First-principles data

Q: What does G0W0 with spin-orbit coupling give for Cd2RuCl6 (R-3, No. 148)?
A: The calculated bandgap energy is 3.14 eV.

Q: What does HSE06 hybrid DFT give for TmMoO<sub>4</sub>Br (C2/m, No. 12) (remark: 4f levels left out)?
A: The calculated bandgap energy is 2.49 eV.

Task: estimate the DD-RSH-CAM with spin-orbit coupling result for MgWN<sub>2</sub> (R3m, No. 160).
Answer: calculated bandgap energy 1.58 eV

Task: estimate the HSE06 hybrid DFT result for KBaMgMn<sub>2</sub>As<sub>3</sub> (P4/nmm, No. 129).
Answer: calculated bandgap energy 1.35 eV

Experimentally, AgBiOS (P4/nmm) has a band gap of 1.5 eV (tetragonal ZrSiCuAs type, powder, diffuse reflectance UV-Vis).
Task: estimate the r2SCAN meta-GGA result for AgBiOS (P4/nmm, No. 129).
Answer: calculated bandgap energy 0.90 eV

Q: What does DD-r²SCANH give for Ca<sub>3</sub>BN<sub>3</sub> (P4/mmm, No. 123)?
A: The calculated bandgap energy is 1.93 eV.

Task: estimate the HSE06 hybrid DFT result for RbSc3Te5 (C2/m).
Answer: calculated bandgap energy 1.11 eV

Q: What does r2SCAN meta-GGA give for Ti<sub>2</sub>BiO (Cmmm, No. 65)?
A: The calculated bandgap energy is 0.00 eV.